Simulation summary

DFT-r2SCAN run on C40 tantalum digermanide (remark: without LO-TO splitting) finished: highest Γ-point phonon frequency = 250 cm⁻¹
PBEsol+D3 run on cubic BAs (space group F-43m), -1.5% uniaxial strain along [001] (remark: without LO-TO splitting) finished: highest Γ-point phonon frequency = 708 cm⁻¹ [measured: unstrained BAs (zinc blende, F-43m): highest zone-centre phonon = 698 cm⁻¹ (single crystal, 294 K, Raman spectroscopy)]